Calculated properties

crystal & space group & case & theory & remark & result & experimental value \\
\hline
SnGe & P3m1 & - & r²SCAN & - & bulk modulus 53 GPa & - \\
NiRh2 & Immm & - & MACE-MPA-0 (machine-learned potential) & - & formation energy per atom 0.03 eV/atom & - \\
Ca6AuGa & C2/m & - & PBE & - & formation energy per atom -0.28 eV/atom & - \\
Hf$_3$MoN$_4$ & Imm2, no. 44 & - & PET-OMat-S (machine-learned potential) & without LO-TO splitting & highest Γ-point phonon frequency 629 cm-1 & - \\
CoPdGe$_2$ & Pmn2$_1$, no. 31 & uniaxial strain ε = -1.5% along [100] & LDA & - & density of electronic states g(E) within roughly 0.2 eV on either side of the Fermi level 0.391 states/eV per atom; strain energy 0.757 meV/atom; uniaxial stress σ (positive in tension) -0.920 GPa & - \\
CaFCl & P4/nmm & +0.75% biaxial strain in the (001) plane & LDA & - & static dielectric constant 9.7 & - \\
FeCoPt2 & Cmmm & +1.5% shear strain between [001] and [010] & PET-OMat-S (machine-learned potential) & - & strain energy 1.083 meV/atom; shear stress component 1.673 GPa & - \\
In3Ga4P7 & R3m & - & TPSS & doubtful: it includes the strain energy of another functional's geometry & formation energy per atom -0.28 eV/atom & - \\
MoAl$_2$ & I4/mmm, no. 139 & - & PBE & without LO-TO splitting & highest Γ-point phonon frequency 305 cm-1 & - \\
BaPbTi$_2$O$_6$ & P4/mmm, no. 123 & - & PBEsol & - & length of lattice vector a 3.949 angstrom; c lattice constant 7.886 angstrom; ρ 7.243 g/cm^3; average distance from each atom to its closest neighbor 2.130 angstrom & - \\
Th$_2$BiN$_2$ & I4/mmm, no. 139 & external pressure of 2 GPa & SCAN & - & mean atomic volume 22.5 Å³ per atom & Th2BiN2 (I4/mmm) at ambient pressure: volume 22.62 Å³/atom (diffraction) \\
4H-carborundum & - & uniaxial strain ε = -1.6% along [0001] & GFN1-xTB (tight binding) & without LO-TO splitting & highest Γ-point phonon frequency 783 cm-1 & unstrained SiC (3-layer polytype, F-43m): highest zone-centre phonon 795 cm⁻¹ (Raman) \\